B1 Hf1 Na1 O4 in I-4 / HISS / lowest optical-branch frequency at the BZ center (negative for an imaginary mode) 131.7 cm-1
YTi2Mn3 in P4/mmm, on the lattice of YTi2Ru3 / r²SCAN (remark: doubtful) / mean nearest-neighbor separation 2.681 angstrom / mean first-shell distance at the Mn site 2.880 angstrom
Fe1 Ru1 Ta1 Zn1 in Imm2 / HISS (remark: doubtful) / average volume per atom 14.2 A^3/atom
ordered Ba2ZnSb0.5As0.5Bi in Cm, in the Sr4Zn2SbAsBi2 lattice / PBEsol / lowest optical-branch frequency at the BZ center (negative for an imaginary mode) 28.52 cm-1
Au4 In3 Zn1 in P4/mmm, in the Mg3Au4Zn lattice / PBEsol+D3(BJ) / calculated band gap 0.00 eV
As2 Cu1 In3 S2 in P-4m2 / TM / E_f -0.30 eV atom⁻¹
Br6 Ca1 Cd1 Cs2 in Fm-3m / PET-MAD-S 1.6 (machine-learned potential) / lowest optical-branch frequency at the BZ center (negative for an imaginary mode) -49.25 cm-1
S1 Sb2 Se1 Te1 in P2/m / r2SCAN+D4 / average volume per atom 28.3 A^3/atom
Cs1 F6 Li1 Ni1 in P312 / SCAN / effective mass of electrons 5.81 m_e
Al7 As6 P1 in R3m / LDA (remark: doubtful: it includes the strain energy of another functional's geometry) / E_f -0.48 eV atom⁻¹
Rh2 Ti1 in Cmmm / PBEsol / mean nearest-neighbor separation 2.627 angstrom / lattice constant a 3.819 angstrom / b-axis length 11.83 angstrom / length of lattice vector c 3.714 angstrom / avg. NN distance at the Rh site (12 neighbors) 2.698 angstrom
In1 K1 O2 in R-3m / TASK / calculated direct gap E_g,dir 4.203 eV
Al4InNPAs3 in Cm / PET-MAD-S 1.6 (machine-learned potential) / average volume per atom 20.5 A^3/atom
O3 Sr1 Ti1 in Imma / Hartree-Fock (remark: doubtful) / average volume per atom 11.9 A^3/atom [lab value: O3 Sr1 Ti1 (Pm-3m): volume 11.91 Å³/atom (diffraction)]
CF5NS2 in P-1 / rVV10 / lowest optical-branch frequency at the BZ center (negative for an imaginary mode) 35.22 cm-1
Ag1 La2 Si1 in Pmmm / HSE06 / near-Fermi-level density of states (DOS, window half-width ≈ 0.2 eV) 0.527 states/eV per atom / Fermi velocity averaged over the Fermi surface 4.507 10⁵ m/s / VRH shear modulus G 21.08 GPa / E_Hill 56.21 GPa / Voigt-Reuss-Hill Poisson ratio ν_VRH 0.333 / longitudinal wave velocity of the polycrystalline aggregate 3.612 km/s
ordered Cd0.625Hg0.375S in P3m1 / RS-DDH / calculated direct gap E_g,dir 1.278 eV
C3 Pt1 Si3 Sn1 in Pm / HSE06 / E_f 0.17 eV atom⁻¹
hexagonal LiO in P63/mmc, ε_biax = -1% in the (11-20) plane / PBEsol / lowest optical-branch frequency at the BZ center (negative for an imaginary mode) 132.3 cm-1 / mean high-frequency relative permittivity 3.177 / static refractive index n(0) averaged over directions 1.782
Al3 As2 Ga1 Se1 Sn1 in Cm / r²SCAN / E_f -0.42 eV atom⁻¹
Ga2 Mg1 N4 Sn1 in Pmm2 / r²SCAN / effective mass of electrons 0.15 m_e
ilmenite LiNbO3 / r²SCAN / static dielectric constant 21.6 [lab value: LiNbO3 (R3c): static permittivity 28 (single crystal, along polar axis)]
ordered Ga0.25Al0.75P0.5As0.5 in Pmm2 / PBEsol / calculated direct gap E_g,dir 1.326 eV
SrMgS2O8 in P-3m1 / PBEsol / VRH shear modulus G 37.78 GPa / E_Hill 96.53 GPa / elastic stiffness c11 151.1 GPa / elastic stiffness c12 68.46 GPa / elastic stiffness c13 37.45 GPa